Calculated properties

We ran PBEsol on Sr2PdO3 [Immm] (remark: without LO-TO splitting) and found that its ω_max(Γ) is 648 1/cm.
When B2 ScRu [Pm-3m] (-0.5% biaxial strain in the (001) plane) is calculated with PET-MAD-S 1.6 (machine-learned potential), the average volume per atom is 16.2 Å³ per atom. In the lab, unstrained ScRu (Pm-3m) shows a volume of 16.43 Å³/atom (diffraction).
When rock-salt TiC [Fm-3m] is calculated with r2SCAN, the ρ(300 K) is 11.8 μΩ-cm. Experimentally, it has a resistivity of 50 μΩ cm (NaCl type).
When GeMoW [P3m1, #156] is calculated with PBEsol, the average volume per atom is 15.4 Å³ per atom.
We ran PBEsol on half-Heusler ScNiSb [F-43m] (+2.25% biaxial strain in the (001) plane) and found that its wavenumber of the lowest-lying optical phonon at the Brillouin zone centre (negative if imaginary) is 188.8 1/cm, its direction-averaged lattice contribution to the thermal conductivity at 300 K is 11.57 W m-1 K-1, its κL perpendicular to c at 300 K is 10.95 W m-1 K-1, its lattice thermal conductivity κL along c at 300 K is 12.82 W m-1 K-1 and its lattice thermal conductivity (κxx + κyy + κzz)/3 at 300 K with one isotope per element is 11.93 W m-1 K-1. Experiment gives unstrained ScNiSb (F-43m) a thermal conductivity of 8.1 W/(m K) (295 K, measured total).
When ZrSiO [P4/nmm] is calculated with PET-OMAD-S (machine-learned potential), the single-crystal elastic constant C44 is 95.59 GPa, the Poisson's ratio νH in the Hill approximation is 0.241, the polycrystalline P-wave velocity is 7.487 km s⁻¹, the polycrystalline shear wave velocity is 4.373 km s⁻¹ and the Debye temperature from elastic constants is 614.2 K.
We ran LDA on hexagonal zinc sulfide ((0001) in-plane biaxial strain of +2%) and found that its energy difference ΔE with respect to the unstrained lattice is 7.273 meV per atom and its avg. in-plane stress (+ = tension) is 3.226 GPa.
We ran PBE on WRu2Pt [Fm-3m] and found that its ΔHf is 0.19 eV/atom.